Calculated properties

Calculations on pyrite-type RuS2 with HSE06+D3 yield a unit cell dimension a of 5.542 Å. In the lab, it shows a = 5.6 Å (pyrite, 298 K, X-ray diffraction). With B3LYP, we obtain for paraelectric RbH2PO4 (I-42d, #122) a unit cell dimension a of 7.690 Å and a c of 7.403 Å. Measurements on it find a = 7.586, c = 7.254 Å (paraelectric tetragonal, 150 K, 5 K above Curie temperature, neutron diffraction). With DFT-HSE06, we obtain for CuNb3O8 (P21/c) a unit cell dimension a of 7.575 Å, a lattice parameter b of 5.041 Å, a c of 15.449 Å and an interaxial angle β of 107.02 degrees. Experiment gives it a = 7.536 Å (powder X-ray diffraction, on the paper's own axes). With DFT-PBE, we obtain for topaz-OH (Al2SiO6H2) (Pnma, #62) a unit cell dimension a of 9.047 Å, a lattice parameter b of 8.646 Å and a c of 4.718 Å. Calculations on B2 TlBr with r2SCAN-L yield a unit cell dimension a of 4.007 Å. Experiment gives TlBr (Pm-3m) a = 3.97 Å (CsCl type, 298 K). Calculations on Cs3Sb2Br9 (P-3m1) with LAK yield a unit cell dimension a of 7.940 Å and a c of 9.849 Å. In the lab, it shows a = 7.93, c = 9.716 Å. With vdW-DF2, we obtain for CrS (C2/c, #15) a unit cell dimension a of 4.137 Å, a lattice parameter b of 5.953 Å, a c of 6.319 Å and an interaxial angle β of 106.13 degrees. With vdW-DF2, we obtain for half-Heusler SnPtTi a unit cell dimension a of 6.389 Å. When it is measured, a = 6.16 Å (diffraction). With rev-vdW-DF2, we obtain for Cs2Sb (Pnma, #62) a unit cell dimension a of 16.110 Å, a lattice parameter b of 6.341 Å and a c of 11.131 Å. When it is measured, a = 15.985, b = 6.319, c = 10.995 Å (diffraction, on the paper's own axes). Calculations on SnGeS3 (P21/c, #14) with SCAN yield a unit cell dimension a of 7.431 Å, a lattice parameter b of 10.696 Å, a c of 6.845 Å and an interaxial angle β of 106.29 degrees. In experiments on it, b = 10.22, c = 6.873 Å (on the paper's own axes). With MS2, we obtain for LaOs2 (P63/mmc) a unit cell dimension a of 5.311 Å and a c of 9.162 Å. Experimentally, LaOs2 (P63/mmc) has a = 5.419, c = 9.083 Å (MgZn2 type (C14)). Calculations on monoclinic NiP2 (C2/c) with BLYP yield a unit cell dimension a of 6.815 Å, a lattice parameter b of 5.667 Å, a c of 5.707 Å and an interaxial angle β of 118.66 degrees. Measurements on NiP2 (C2/c) find a = 6.374, b = 5.616, c = 5.629 Å (single crystal, 100 K, single-crystal X-ray diffraction, on the paper's own axes). With r2SCANh, we obtain for TiB (Pnma, #62) a unit cell dimension a of 6.087 Å, a lattice parameter b of 3.039 Å and a c of 4.549 Å. Experiment gives it a = 6.14, c = 4.57 Å (polycrystal, Debye-Scherrer X-ray powder diffraction, on the paper's own axes). With r2SCANh, we obtain for Na2IrO3 (C2/m) a unit cell dimension a of 5.448 Å, a lattice parameter b of 9.386 Å, a c of 5.540 Å and an interaxial angle β of 109.42 degrees. Measurements on it find a = 5.43, b = 9.4, c = 5.61 Å (single crystal, single-crystal XRD, on the paper's own axes). With r2SCAN+D3, we obtain for 1T-SnSe2 (P-3m1) a unit cell dimension a of 3.824 Å and a c of 6.227 Å. As measured, it has a = 3.811 Å (CdI2 type (C6)). With BEEF-vdW, we obtain for L12 Pt3Er a unit cell dimension a of 4.126 Å. In the lab, Pt3Er (Pm-3m) shows a = 4.052 Å (diffraction).